{"formula": "K2PdF3Cl", "sg": "Amm2", "xc": "WC", "E_form [eV atom⁻¹]": -2.11}
{"formula": "InCuGa2O4", "sg": "P-6m2", "xc": "DFT-r2SCAN", "unit cell dimension a [Å]": 2.986, "c-axis lattice parameter [Å]": 12.28, "crystal density [g cm⁻³]": 6.690, "nearest-neighbor distance averaged over all atoms [Å]": 1.977}
{"formula": "V6Zn2N", "sg": "P4/mmm", "xc": "DFT-PBEsol", "average DOS within approximately ±0.2 eV of the Fermi level [states/eV per atom]": 0.865}
{"formula": "Ca2RuZnO6", "sg": "I4/m", "xc": "DFT-HSE06", "remark": "without LO-TO splitting", "top zone-centre optical mode [cm^-1]": 789}
{"formula": "CrB-type manganese monoboride", "case": "+3% biaxial strain in the (001) plane", "observed": "unstrained MnB (Cmcm): saturation moment per atom 0.77 μB (10 K, vibrating-sample magnetometry)", "xc": "DFT-PBEsol", "net spin moment [μ_B/atom]": 0.86}
{"formula": "Hf4N5", "sg": "C2/m", "xc": "optB88-vdW", "average DOS within approximately ±0.2 eV of the Fermi level [states/eV per atom]": 0.176}
{"formula": "MnNiV2O7", "sg": "C2", "case": "-4.5% uniaxial strain along [001]", "xc": "DFT-PBEsol", "remark": "not the ground state", "volume [Å³ per atom]": 11.6}
{"formula": "Hf3Ti3CoSeS", "sg": "P-6", "xc": "DFT-HSE06", "computed band-gap energy [eV]": 0.00}
{"formula": "cubic CsPbCl3", "sg": "Pm-3m", "case": "-2% biaxial strain in the (001) plane", "xc": "PBEsol+D3(BJ)", "computed minimum direct band gap [eV]": 1.502}
{"formula": "VCu3", "sg": "P63/mmc", "xc": "DFT (LDA)", "volume [Å³ per atom]": 11.6}
{"formula": "InGaO3 II", "observed": "InGaO3 (β-Ga2O3 type, C2/m): band gap 3.3 eV (approximate)", "xc": "DFT-HSE06", "computed minimum direct band gap [eV]": 3.525}
{"formula": "magnesium orthogermanate", "sg": "I-42d", "observed": "Mg2GeO4 (Fd-3m): volume 10.01 Å³/atom (diffraction)", "xc": "DFT-PBEsol", "volume [Å³ per atom]": 12.1}
{"formula": "TaRuCu4", "sg": "F-43m", "xc": "DFT-r2SCAN", "K0 [GPa]": 222}
{"formula": "CoPt2", "sg": "I41/amd", "case": "spins ferromagnetic", "xc": "DFT-r2SCAN", "E_form [eV atom⁻¹]": -0.14}
{"formula": "MgZrCd", "sg": "P4/nmm", "xc": "DFT (LDA)", "average DOS within approximately ±0.2 eV of the Fermi level [states/eV per atom]": 0.565}
{"formula": "Pt3O8", "sg": "R-3", "case": "-1% biaxial strain in the (0001) plane", "xc": "DFT-r2SCAN", "volume [Å³ per atom]": 10.5}